Calculated properties

lanthanum diiodide (#139), pH: 7; a Pourbaix diagram (r2SCAN+rVV10, with tabulated energies of ions and oxides); aqueous decomposition free energy ΔG_pbx at 1.23 V and pH 7: 2.27 eV/atom; atomic fraction lost to dissolution or gas evolution at pH 7 and 1.23 V (excluding O and H): 100 %; V(O-containing solid products)/V(parent) at pH 7, E = 1.23 V: 0.0
ScGeSbO6 (#149), pH: 7; a Pourbaix diagram (r2SCAN, with tabulated energies of ions and oxides); aqueous decomposition free energy ΔG_pbx at 1.23 V and pH 7: 0.03 eV/atom; atomic fraction lost to dissolution or gas evolution at pH 7 and 1.23 V (excluding O and H): 33 %; V(O-containing solid products)/V(parent) at pH 7, E = 1.23 V: 0.7